First-principles data

At the PBEsol level, an ultrathin sheet of ClCrP (+3% uniaxial strain in its plane, at right angles to a shortest lattice vector, other dimensions held) shows a magnetic moment of 0.7 Bohr magnetons per atom.

At the PBE0@PBE level, MgZn$_{5}$O$_{6}$ (magnesium zinc oxide) (space group #115) (+1.5% uniaxial strain along [100]) shows a theoretical band gap of 3.4 eV.

At the PBEsol level, HfO$_{8}$Si$_{2}$Zr (space group #82) (-2% uniaxial strain along [001]) shows a theoretical band gap of 4.4 eV.

According to r2SCAN, CoPt$_{3}$Si$_{4}$ (cobalt platinum silicide) (space group #6) has a d$_{min}$(Co–first shell) of 2.310 Å and a largest Co–ligand distance in the first coordination shell of 2.888 Å.

According to PBEsol, BaSrZr$_{2}$O$_{6}$ (barium strontium zirconium oxide) (space group #225) has a min. optical phonon freq. at Γ (imag. as negative) of -148.2 cm^-1.

According to PBEsol, double perovskite Ba$_{2}$CaO$_{6}$Te has a formation energy per atom of -2.5 eV atom⁻¹.

At the PBE level, CoLaO$_{2}$S (space group #25) shows a formation energy per atom of -1.8 eV atom⁻¹.

At the PET-MAD-S 1.6+D3(BJ) (machine-learned potential) level, AuBiCl$_{4}$ (gold bismuth chloride) (space group #12) shows a formation energy per atom of -0.8 eV atom⁻¹.

According to HSE03, a sheet of CdPbO2 (-1% biaxial strain in its plane) (remark: doubtful) has a valence band maximum below the vacuum level of 4.6 eV.

According to MEAM (force field), the Mn-Fe compound Mn$_{2}$Fe$_{3}$ (space group #12) has an average volume per atom of 12 Å³ per atom.

According to PET-MAD-S 1.6 (machine-learned potential), Ag6ZnSn (space group Pmm2) (at 10 GPa) has an average volume per atom of 16 Å³ per atom.

At the WC level, Mg2Pt (space group P6222) (-1% biaxial strain in the (10-10) plane) shows a density of states N(E) averaged over approximately E$_{F}$ ± 0.4 eV of 0.332 states/eV per atom.

According to r2SCAN, Ge$_{5}$Si$_{2}$Sn (space group #156) (-1.5% uniaxial strain along [0001]) has a unit-cell parameter a of 4.045 Å, a lattice constant c of 13.12 Å, a D$_{calc}$ of 4.807 g/cm3, a mean NN distance of 2.433 Å, a d$_{min}$(Sn–first shell) of 2.543 Å and a largest Sn–ligand distance in the first coordination shell of 2.607 Å.

At the rigid-ion Morse (force field) level, GeO2 (space group R32) shows an average volume per atom of 20 Å³ per atom. As measured, GeO2 (P42/mnm) has a volume of 9.22 Å³/atom (diffraction).

According to HSE03, a sheet of WMoTe4 (+1.5% uniaxial strain along a shortest lattice vector) has an electron affinity of 3.7 eV.

At the rigid-ion Morse (force field) level, BST50 (space group #225) shows an average volume per atom of 12 Å³ per atom.

According to LDA, Hf6CN5 (space group P-3m1) has a density of states N(E) averaged over approximately E$_{F}$ ± 0.4 eV of 0.275 states/eV per atom.

At the SevenNet-l3i5+D3(BJ) (machine-learned potential) level, MgSc2SnO6 (space group Imm2) shows a formation energy per atom of -2.7 eV atom⁻¹.

According to PET-MAD-S 1.6 (machine-learned potential), an ultrathin sheet of antimony sulfide (+1.2% uniaxial strain along a shortest lattice vector) has a strain energy per atom of 0.608 meV/atom and an in-plane uniaxial stress (+ tensile, − compressive) of 0.606 N/m.

At the PBEsol level, Hf$_{3}$Zr$_{2}$N$_{5}$ (hafnium zirconium nitride) (space group #71) (-1.5% uniaxial strain along [010]) shows a density of states N(E) averaged over approximately E$_{F}$ ± 0.2 eV of 0.288 states/eV per atom, a strain energy per atom of 4.803 meV/atom and a σ (uniaxial, tension positive) of -9.296 GPa.

According to r2SCAN, the Cs-K compound CsK (space group #221) has a density of states N(E) averaged over approximately E$_{F}$ ± 0.2 eV of 0.941 states/eV per atom and a mean magnitude of the group velocity on the Fermi surface of 4.811 10⁵ m/s.

At the PBEsol level, FeNiO$_{2}$ (iron nickel oxide) (space group #12) (+0.5% uniaxial strain along [010]) (remark: doubtful: the average over energy may be far from the value at the Fermi level itself, and can even change the other way) shows a density of states N(E) averaged over approximately E$_{F}$ ± 0.4 eV of 0.740 states/eV per atom.

At the PBEsol level, double perovskite BYNO (+3.6% shear strain between [110] and [001]) shows a strain energy per atom of 3.959 meV/atom and a shearing stress of 2.369 GPa.

According to PBEsol, MnFePd (space group I4mm) has a magnetic moment of 0.0 Bohr magnetons per atom.